Calculated properties

DFT-LDA predicts that Cd6HgTe7 (R3m) has a computed smallest direct gap of 0.400 eV.

DFT-LDA gives NbW (Pm-3m, cubic) (under 16 GPa pressure) a density of states within about 0.2 eV of the Fermi level of 0.475 states/eV per atom and a mean Fermi velocity of 9.877 10⁵ m/s.

GGA-PBE predicts that NiRhZnSi (F-43m) (at 6 GPa) has a volume of 12.4 Å³/atom.

GGA-PBE predicts that L12 Ni3Ge (constrained to the Ni3Mn lattice) (remark: doubtful) has a density of states within about 0.2 eV of the Fermi level of 0.471 states/eV per atom.

DFT-LDA predicts that V2NiS4 (C2/m, monoclinic) has a computed band gap of 0.00 eV.

PET-MAD-S 1.6 (machine-learned potential) gives SiO2 (Pna2_1, orthorhombic) a volume of 14.6 Å³/atom. Measurements on SiO2 (P3221) find a volume of 12.55 Å³/atom (diffraction).

RPBE predicts that KCuO (I4/mmm) (remark: doubtful) has a hole mass (harmonic mean over directions) of 4.629 m_e.

optB86b-vdW predicts that WZrTe8 (P422, tetragonal) ((001) plane strained biaxially by +3.6%) (remark: doubtful) has a density of states within about 0.2 eV of the Fermi level of 0.354 states/eV per atom.

GGA-PBEsol gives MoTi3Si3Ge (Pmm2, orthorhombic) ((001) plane strained biaxially by -1.2%) a computed band gap of 0.00 eV.

r²SCAN gives tetragonal FeZr2 a lattice constant a of 6.224 Å, a lattice constant c of 5.750 Å, a density of 7.107 g/cm³, a mean distance to the nearest neighbour of 2.697 Å, a shortest distance from Fe to its first shell of neighbours of 2.697 Å and a longest distance from Fe to its first shell of neighbours of 2.875 Å. Experimentally, it has a = 6.369, c = 5.591 Å (powder X-ray diffraction).

GGA-PBEsol gives Co2Ta (Fd-3m, cubic) a lattice constant a of 6.636 Å, a density of 13.59 g/cm³, a mean distance to the nearest neighbour of 2.481 Å, a shortest distance from Ta to its first shell of neighbours of 2.751 Å and a longest distance from Ta to its first shell of neighbours of 2.873 Å. As measured, it has a = 6.72 Å (β, C15 Cu2Mg type, high-temperature phase). As measured, Co2Ta (α, MgZn2 type, P63/mmc) has a density of 12.73 g/cm³ (X-ray density, X-ray diffraction).

GGA-PBE gives Ta2Si (I4/mcm, tetragonal) ((001) plane strained biaxially by +1%) a density of states within about 0.2 eV of the Fermi level of 0.561 states/eV per atom.